Benchmark for CaCO3 (Pnma)

Volume. Calculations give 12.83 Å³/atom with MACE-MPA-0 (machine-learned potential), 12.45 Å³/atom with PET-MAD-S 1.6 (machine-learned potential), 12.3 Å³/atom with PET-OMAD-S (machine-learned potential), 12.9 Å³/atom with PET-OMat-S (machine-learned potential), 12.91 Å³/atom with DFT-PBE, 12.49 Å³/atom with DFT-r2SCAN, 12.3 Å³/atom with DFT-PBEsol, 12.55 Å³/atom with SevenNet-0+D3(BJ) (machine-learned potential) and 12.9 Å³/atom with SevenNet-l3i5 (machine-learned potential). In the lab it is 11.35 Å³/atom (diffraction).

Formation energy. Calculations give -2.348 eV/atom with DFT-PBEsol, -2.446 eV/atom with MACE-MPA-0 (machine-learned potential), -2.281 eV/atom with SevenNet-l3i5 (machine-learned potential), -2.295 eV/atom with DFT-PBE and -2.421 eV/atom with DFT-r2SCAN. In the lab it is -1207 kJ/mol, or -2.502 eV/atom (formation enthalpy, BaCO3 type, 298 K), -1207.1 kJ/mol, or -2.5022 eV/atom (formation enthalpy, aragonite), -1207.8 kJ/mol, or -2.5036 eV/atom (formation enthalpy, aragonite, single crystal, 298 K) and -1207.1 kJ/mol, or -2.5022 eV/atom (formation enthalpy, aragonite, 298 K).

Density. Calculations give 2.575 g/cm³ with DFT-PBE and 2.662 g/cm³ with DFT-r2SCAN. Measurements give 2.93 g/cm³ (aragonite, mineral specific gravity) and 2.95 g/cm³ (aragonite, specific gravity).